We ran DFT-PBEsol on wurtzite ZnO (P63mc) (-2.25% biaxial strain in the (0001) plane) and found that its electron band mass is 0.13 m0. Measurements on unstrained ZnO (wurtzite, P63mc) find an electron mass of 0.28 m_e (isotropic).

We ran DFT-PBEsol on Zn2STe (P-4m2) and found that its electron band mass is 0.12 m0.

We ran WC on BN (boron nitride) (F-43m) and found that its electron band mass is 0.38 m0.

When ScInN2 (P-4m2) is calculated with DFT-PBE, the electron band mass is 0.28 m0.

When 2H-ScCuO2 is calculated with revTPSS (remark: doubtful), the electron band mass is 1.03 m0.

We ran DFT-PBE on beta-lutetium borate and found that its electron band mass is 0.47 m0.

When AlN (aluminum nitride) ((0001) plane strained biaxially by -2.25%, remaining dimensions unchanged) is calculated with DFT (LDA) (remark: doubtful), the electron band mass is 0.34 m0.

When Bi2O2Se (bismuth oxyselenide) (I4/mmm) ((001) plane strained biaxially by +2.25%, remaining dimensions unchanged) is calculated with PW91 (remark: doubtful: the gap is so narrow that the bands may be inverted), the electron band mass is 0.15 m0. Experiment gives unstrained Bi2O2Se (body-centred tetragonal, I4/mmm) an electron mass of 0.14 m_e (single crystal, in the basal plane, 10 K, ARPES).

When NaPCO (R3m) is calculated with DFT (LDA), the electron band mass is 1.34 m0.

When CdPbSe2 (P-4m2) is calculated with GLLB-SC, the electron band mass is 0.33 m0.

When NaScSe2 (R-3m) is calculated with DFT-PBEsol, the electron band mass is 0.62 m0.

We ran DFT (LDA) on NaLi2Bi (Fm-3m) and found that its electron band mass is 0.25 m0.

We ran LDA+SOC on GaAlP2 (P-4m2) ((001) biaxial strain, ε = +1%) and found that its electron band mass is 0.28 m0.

When normal spinel magnesium aluminum oxide (-2% axial strain in the [001] direction) is calculated with DFT-PBEsol, the electron band mass is 0.38 m0.

We ran DFT-PBE on PtS (P42/mmc) (-2.25% uniaxial strain along [001]) and found that its electron band mass is 1.02 m0.

When GaP (gallium(III) phosphide) is calculated with DFT-PBEsol, the electron band mass is 0.30 m0. Experiment gives GaP (F-43m) an electron mass of 0.25 m_e (n-type, cyclotron mass, B along [100], pulsed-field cyclotron resonance).